DFT results

formula  space group  functional  volume [Å³/atom]  observed
orthorhombic FeCuSeS  I2_12_12_1, #24  r2SCAN  19.5  -
tetragonal GeO2  I-4, #82  PBE  24.3  GeO2 (P42/mnm): volume 9.26 Å³/atom (diffraction)
hexagonal RbSiBO4  P6_3, #173  PBE  12.7  -
KCo2Sb2  I4/mmm  r2SCAN  24.2  -